DFT results

Zn4N (space group Pm-3m) was studied in SevenNet-0 (machine-learned potential) (remark: without LO-TO splitting), where its maximum zone-center phonon frequency (no LO-TO splitting) equals 333 cm⁻¹.

Within DFT-PBEsol, Ru6Al4SiGe (space group C2/m) ([100] axis strained uniaxially by +1%) is found to have a cell volume per atom of 13.1 Å^3/atom.

Within SCAN, Nb6CoPt (space group Pm-3) (remark: doubtful: it includes the strain energy of another functional's geometry) is found to have an E_form of -0.30 eV per atom.

Within v2-sregTM, Ir4SiGe (space group Pmn21) (+1.8% shear strain between [100] and [001]) is found to have a calculated Eg of 0.00 eV.

C16H8Te3 (space group P2_12_12_1) was studied in rVV10, where its E_form equals 0.14 eV per atom.

Within DFT-PBEsol, CsIF (space group I4/mmm) is found to have an electron effective mass m* of 0.86 m₀.

As measured, TeVO4 (monoclinic beta, P21/c) has a = 4.381, b = 13.509, c = 5.442 Å (300 K, synchrotron powder XRD, on the paper's own axes). α-TeVO4 (+1% (100) biaxial strain) was studied in DFT-r2SCAN, where its lattice constant a equals 5.062 Å, its unit-cell edge length b equals 4.980 Å, its lattice parameter c equals 12.79 Å, its density ρ equals 5.209 g/cm^3, its mean nearest-neighbour distance equals 1.844 Å and its shortest bond length from V to its first coordination sphere equals 1.708 Å.

Within vdW-DF-C09, Zr4NbC4 (space group I4/m) is found to have an E_form of -0.88 eV per atom.

Sr4Ni3PdIn4 (space group Pm) (-1% (010) biaxial strain) was studied in DFT-PBEsol (remark: doubtful), where its strain energy equals 1.301 meV per atom.

Mg3Pd4Sn2 (space group P-3m1) was studied in revTPSS (remark: doubtful: it includes the strain energy of another functional's geometry), where its E_form equals -0.64 eV per atom.

In2Ga2N3As (space group P3m1) ([0001] axis strained uniaxially by +1.6%) was studied in DFT-r2SCAN, where its cell volume per atom equals 16.2 Å^3/atom.

Within BLYP, TiTaFeCo (space group F-43m) is found to have a DOS within ~0.2 eV of EF of 0.853 states/eV per atom, an average electron speed at the Fermi level of 3.131 10⁵ m/s, a spin polarization near the Fermi level of 45.92 % and a maximum spin magnetic moment on a single atom of 0.981 Bohr magnetons.

Within r2SCAN+D3(BJ)-ATM, Lu2ScAlO6 (space group C2/m) (+1.5% uniaxial strain along [010]) is found to have a direction-averaged hole mass mh (harmonic mean) of 1.355 m₀.

Ta2Co3NiSi6 (space group R3m) (at 6 GPa) was studied in PET-OMAD-S (machine-learned potential), where its cell volume per atom equals 13.3 Å^3/atom.

Within DFT-PBEsol, CaCr7O12 (space group Im-3) is found to have a net magnetic moment μ of 1.00 Bohr magnetons per atom.

Bi4SSeTe4 (space group Cm) was studied in r2SCAN+rVV10, where its direction-averaged hole mass mh (harmonic mean) equals 0.284 m₀.